Simulation summary

Task: estimate the MACE-MPA-0 (machine-learned potential) result for TiVAs [P-62m].
Answer: polycrystalline shear modulus in the Voigt-Reuss-Hill approximation 79.93 GPa, E_Hill 206.0 GPa, c11 252.6 GPa, c12 115.5 GPa, c13 116.8 GPa and c33 257.5 GPa

Task: estimate the PET-OMat-S (machine-learned potential) result for LiCu4In [F-43m].
Answer: B0 86 GPa

Q: What does PBEsol give for Co9Cu5 [Amm2] (+3.6% biaxial strain parallel to (001), zero out-of-plane strain)?
A: The magnetic moment is 1.05 μB per atom.

Q: What does evGW0@r2SCAN give for α-Bi2O3 [P21/c]?
A: The theoretical smallest direct gap is 3.599 eV.
Measurements on Bi2O3 (β, tetragonal, P-421c) find a band gap of 2.58 eV.

Task: estimate the PET-OMAD-S+D3(BJ) (machine-learned potential) result for Sb4TeSe3Cl4 [P3m1].
Answer: B0 30 GPa

Q: What does PBEsol give for LiPt3 [Pm-3m] (using the ErPt3 cell parameters)?
A: The B0 is 75 GPa.

Task: estimate the r2SCAN result for MoCoSi [F-43m].
Answer: frequency of the lowest Γ-point optical mode (negative values denote imaginary frequencies) 263.4 cm^-1

Task: estimate the HSE06 result for YFeCd5 [P4/mmm] (ε_biax = +0.8% in the (110) plane) (remark: not the ground state).
Answer: theoretical VBM–CBM gap 0.00 eV

Q: What does r2SCAN+rVV10 give for CrBiO3 [Pm-3m] (remark: not the ground state)?
A: The density of electronic states g(E) within roughly 0.2 eV on either side of the Fermi level is 0.068 states/eV per atom, the electron spin polarization in an energy window around EF is 82.41 % and the maximum atom-resolved spin moment is 2.434 μB.
As measured, CrBiO3 (monoclinic distorted perovskite, C2/c) has an ordered moment of 2.55 μB (powder, for Cr, neutron diffraction).

Task: estimate the PET-OMat-S (machine-learned potential) result for Mn4Pt5 [I4/mmm] (remark: not the ground state; without LO-TO splitting).
Answer: maximum zone-center phonon frequency (no LO-TO splitting) 254 cm^-1

Q: What does r2SCAN+SOC give for CoPt7 [I4/mmm]?
A: The magnetic moment is 0.45 μB per atom.

Q: What does SG4 give for MgScAg2 [P4/mmm]?
A: The enthalpy of formation is -0.26 eV/atom.